cubic Ba₂NiTeO₆ (Fm-3m) / hybrid DFT (HSE06) (remark: not the ground state) / average volume per atom: 13.3 Å³ per atom [measured: Ba2NiTeO6 (R-3m): volume 13.87 Å³/atom (diffraction)]
monoclinic TaW₂VP₄ (C2) / SevenNet-0 (machine-learned potential) / average volume per atom: 14.6 Å³ per atom